Computed values

compound; space group; case; lab value; theory; remark; result
B1 VC; -; -; shear modulus = 159 GPa, Young's modulus = 430 GPa (polycrystal, ultrasonic); GGA-PBE; -; "N(E) within ~0.2 eV of E_F 0.568 states/eV per atom; Fermi velocity averaged over the Fermi surface 4.654 10⁵ m/s; Voigt–Reuss–Hill shear modulus 219.2 GPa; modulus of elasticity (Hill average) 531.8 GPa; elastic stiffness coefficient c11 652.8 GPa; elastic stiffness coefficient c12 136.8 GPa"
In; P63/mmc, no. 194; -; -; GGA-PBEsol; -; N(E) within ~0.2 eV of E_F 0.417 states/eV per atom
W-Pt compound W2Pt; Fm-3m, no. 225; -; -; GGA-PBEsol; -; "N(E) within ~0.2 eV of E_F 1.147 states/eV per atom; Fermi velocity averaged over the Fermi surface 4.536 10⁵ m/s"
bismuth vanadium sulfide BiVS4; P-6m2, no. 187; -; -; DFT-LDA; -; "N(E) within ~0.2 eV of E_F 0.750 states/eV per atom; spin polarisation near the Fermi level -27.81 %; largest single-site spin moment (m_max) 0.725 Bohr magnetons"
Cr6RuRhN2; P4/mmm; -; -; r2SCAN+rVV10; -; N(E) within ~0.2 eV of E_F 1.242 states/eV per atom
hafnium tungsten nitride HfWN2; P-6m2, no. 187; +2.25% shear, axes [0001] and [11-20]; -; r²SCAN; -; "N(E) within ~0.2 eV of E_F 0.117 states/eV per atom; strain energy 3.352 meV atom⁻¹; shear component of the stress tensor 4.349 GPa"
NbGaC2; P-3m1; -; -; GGA-PBEsol; -; N(E) within ~0.2 eV of E_F 0.121 states/eV per atom
Fe-Co-Ni compound Fe2CoNi; I4/mmm, no. 139; -; -; GGA-PBEsol; doubtful; "N(E) within ~0.2 eV of E_F 0.980 states/eV per atom; spin polarisation near the Fermi level -53.33 %"
Co-Ni-Cu compound CoNiCu2; R-3m, no. 166; -; -; DFT-LDA; -; "N(E) within ~0.2 eV of E_F 1.031 states/eV per atom; Fermi velocity averaged over the Fermi surface 2.854 10⁵ m/s; spin polarisation near the Fermi level -51.28 %; largest single-site spin moment (m_max) 1.445 Bohr magnetons"
TiGeSi; Fdd2; -; -; r2SCAN+SOC; -; N(E) within ~0.2 eV of E_F 0.345 states/eV per atom
TaAl; P-6m2; -; -; GGA-PBE; -; "N(E) within ~0.2 eV of E_F 0.487 states/eV per atom; Fermi velocity averaged over the Fermi surface 5.885 10⁵ m/s"
Hf-W-Zn compound Hf3W3Zn4; Amm2, no. 38; -; -; DFT-LDA; -; N(E) within ~0.2 eV of E_F 0.947 states/eV per atom
LaAu3SiAl; P2/m, no. 10; -; -; r2SCAN+D4; -; N(E) within ~0.2 eV of E_F 0.359 states/eV per atom
manganese cobalt gallium germanide Mn3Co3GaGe; P4mm, no. 99; -; -; optB86b-vdW; -; "N(E) within ~0.2 eV of E_F 0.910 states/eV per atom; spin polarisation near the Fermi level 6.53 %; largest single-site spin moment (m_max) 2.265 Bohr magnetons"
ordered Ga0.5In0.5Sb; P3m1, no. 156; -1% isotropic strain within the (0001) plane; -; GGA-PBE; -; N(E) within ~0.2 eV of E_F 0.018 states/eV per atom
Li3Cu3PAs; P3m1, no. 156; +2% strain applied along the [1-100] axis; -; RPBE; -; N(E) within ~0.2 eV of E_F 0.056 states/eV per atom
silver tin arsenide AgSnAs; P42/mmc, no. 131; keeping the AgPbAs lattice; -; r²SCAN; -; N(E) within ~0.2 eV of E_F 0.283 states/eV per atom
Ni-Ag compound NiAg3; Pm-3m, no. 221; -; -; AM05; doubtful; N(E) within ~0.2 eV of E_F 0.506 states/eV per atom
molybdenum rhenium sulfide MoReS4; -; atomically thin sheet; -; DFT-LDA; -; N(E) within ~0.2 eV of E_F 0.508 states/eV per atom
zinc copper oxide ZnCuO2; P4mm, no. 99; keeping the ZnSnO2 lattice; -; GGA-PBEsol; doubtful; N(E) within ~0.2 eV of E_F 0.266 states/eV per atom
ordered W0.2Mo0.8; Fmmm, no. 69; -1% isotropic strain within the (001) plane; -; GGA-PBE; -; "N(E) within ~0.2 eV of E_F 0.603 states/eV per atom; strain energy 4.909 meV atom⁻¹; half-trace of the in-plane stress tensor (compression negative) -4.767 GPa"
SbO2; Fm-3m, no. 225; -; -; GGA-PBEsol; -; "N(E) within ~0.2 eV of E_F 0.479 states/eV per atom; Fermi velocity averaged over the Fermi surface 3.810 10⁵ m/s; energy relative to the C2/c phase 361.4 meV atom⁻¹"
NbMo2S3Se3; P3m1, no. 156; +1.5% isotropic strain within the (0001) plane; -; TPSS; -; N(E) within ~0.2 eV of E_F 0.292 states/eV per atom
PdPtSbSn; P3m1, no. 156; -; -; revTPSS; -; "N(E) within ~0.2 eV of E_F 0.439 states/eV per atom; Fermi velocity averaged over the Fermi surface 7.198 10⁵ m/s"